Benchmark for K6MnSe4 (P63mc)

Lattice constant a: calculated: GGA-PBEsol 10.14 Å | lab: 10.263 Å (diffraction)
Lattice constant c: calculated: GGA-PBEsol 7.87 Å | lab: 7.885 Å (diffraction)
Volume: calculated: r2SCAN+rVV10 32.13 Å³/atom | lab: 32.69 Å³/atom (diffraction)